Computed values

SnSiGe2O8 [P2/m]
functional: r²SCAN+D3(BJ)
remark: doubtful: the differences between the cells may be largely numerical noise or rounding
hole mass (harmonic mean over directions): 1.464 m_e

rhombohedral Bi [R-3m], +1.5% uniaxial strain along [1-100]
functional: DFT-PBEsol
mean transverse strain: -0.525 %

TiNbN2 [P4/mmm], -0.8% uniaxial deformation along [001]
functional: MACE-MPA-0 (machine-learned potential)
energy relative to the unstrained cell: 1.134 meV/atom
uniaxial stress, positive in tension: -4.489 GPa

ordered In0.5Al1.5O3 [R3], (10-10) biaxial strain, ε = -1.5%
functional: DFT-PBE
remark: doubtful
hole mass (harmonic mean over directions): 1.984 m_e

Sn3SSe2 [P-3m1], keeping the Pb3SSe2 lattice
functional: DFT-PBE
bulk modulus: 36 GPa

PbTaGe2 [Pmm2]
functional: DFT (r2SCAN)
calculated band gap: 0.00 eV

ordered GeZr0.5Ti0.5O3 [Pmm2]
functional: DFT-PBEsol
energy of formation: -2.30 eV/atom

Ge5Si3 [P3m1], -2.4% uniaxial strain along [0001]
functional: hybrid DFT (HSE06)
calculated smallest direct gap: 0.691 eV

H2InTiO4 [Pm]
functional: DFT-PBE
density of states within about 0.2 eV of the Fermi level: 0.381 states/eV per atom
spin polarisation near the Fermi level: 92.15 %
largest spin moment on one atom: 0.796 μB

CsCo2NbO6 [Pmn2_1]
functional: DFT (r2SCAN)
largest spin moment on one atom: 2.790 μB

RbPb2PBr2 [P-6m2], (0001) biaxial strain, ε = -2%
functional: DFT-PBE
lattice constant a: 4.215 Å
lattice constant c: 12.71 Å
density: 5.866 g/cm³
mean distance to the nearest neighbour: 3.168 Å
shortest distance from Br to its first shell of neighbours: 3.367 Å
longest distance from Br to its first shell of neighbours: 3.368 Å

Sr2GaSbO6 [P4/mmm]
functional: DFT-PBE
mean electron mass: 0.17 m_e

ordered Sn0.25Si0.75 [R3m], (0001) biaxial strain, ε = +1.5%
functional: DFT-PBEsol
lattice constant a: 4.095 Å
lattice constant c: 19.73 Å
density: 3.528 g/cm³
mean distance to the nearest neighbour: 2.424 Å
shortest distance from Si to its first shell of neighbours: 2.344 Å
longest distance from Si to its first shell of neighbours: 2.600 Å

In3BP4 [P-43m]
functional: HSE06@PBE
calculated smallest direct gap: 1.695 eV

ScVTe10, freestanding sheet, both in-plane lattice constants changed by -0.8%
functional: DFT-PBE
net moment: 0.06 μB/atom

ZnIn2Te4 [I-4]
functional: PET-MAD-S 1.6 (machine-learned potential)
volume: 34.2 Å³/atom

GeSb [Fm-3m], (001) biaxial strain, ε = +1%
functional: DFT-PBE
mean Fermi velocity: 13.84 10⁵ m/s
energy relative to the unstrained cell: 2.229 meV/atom
mean in-plane stress, positive in tension: 1.514 GPa

rutile ZnF2 [P42/mnm], +3% uniaxial strain along [001], other dimensions held
functional: DFT-PBE
calculated band gap: 3.40 eV
experiment: unstrained ZnF2 (P42/mnm): band gap = 7.0 eV

2H-AuAlO2
functional: DFT-PBEsol
volume: 11.2 Å³/atom

Hf2Zr5N7 [C2/m], (010) biaxial strain, ε = +2.4%
functional: DFT-PBEsol
lattice constant a: 10.91 Å
lattice constant b: 3.153 Å
lattice constant c: 9.846 Å
density: 8.979 g/cm³
mean distance to the nearest neighbour: 2.263 Å
shortest distance from N to its first shell of neighbours: 2.235 Å

SnIn2S2Te2 [I-4m2]
functional: DFT-PBE
lattice constant a: 6.110 Å
lattice constant c: 10.54 Å
density: 5.635 g/cm³
mean distance to the nearest neighbour: 2.713 Å

Ba8NBi4F [C2/m], under uniaxial strain of +1% in the [001] direction, other dimensions fixed
functional: DFT (LDA)
mean distance to the nearest neighbour: 2.993 Å
shortest distance from Bi to its first shell of neighbours: 3.394 Å
longest distance from Bi to its first shell of neighbours: 3.870 Å

BN [P-6m2], (0001) biaxial strain, ε = +2%
functional: GW (G0W0@PBE)
calculated smallest direct gap: 5.683 eV
experiment: BN (hexagonal (h-BN), P63/mmc): smallest direct gap = 6.4 eV (film, 300 K, photocurrent spectroscopy)

SnS [Pnma]
functional: PBE0
calculated smallest direct gap: 1.984 eV
experiment: smallest direct gap = 1.3 eV (orthorhombic, approximate)

α-Ti [P6_3/mmc], +1% uniaxial deformation along [1-100]
functional: PET-OMAD-S (machine-learned potential)
volume: 16.8 Å³/atom
experiment: unstrained Ti (P63/mmc): volume = 17.64 Å³/atom (diffraction)

Sn6S [P-31c]
functional: rev-vdW-DF2
remark: doubtful
density of states within about 0.4 eV of the Fermi level: 0.501 states/eV per atom

Na2Mg2CS [P4mm], -0.75% biaxial strain in the (001) plane
functional: DFT (r2SCAN)
remark: doubtful
hole mass (harmonic mean over directions): 1.135 m_e

CoNiSi2Bi2 [R3m]
functional: DFT-PBE
density: 8.641 g/cm³
mean distance to the nearest neighbour: 2.486 Å
lattice constant a: 4.472 Å
lattice constant c: 19.70 Å
mean distance from the Bi site to its 10 nearest neighbours: 2.899 Å

Cs2K2NCl [Pm]
functional: DFT-PBEsol
density of states within about 0.4 eV of the Fermi level: 0.508 states/eV per atom

ordered SnS1.25Se0.75 [R3m], (0001) biaxial strain, ε = +1.6%
functional: GLLB-SC
remark: doubtful
hole mass (harmonic mean over directions): 0.735 m_e

SiO2 [C222_1], (001) biaxial strain, ε = +1%
functional: BKS (force field)
energy relative to the unstrained cell: 0.585 meV/atom
mean in-plane stress, positive in tension: 0.671 GPa

GeSSe, freestanding sheet
functional: hybrid DFT (HSE06)
remark: doubtful: the step to a band edge, which was taken from another method's bands, may not hold here
ionization energy: 6.33 eV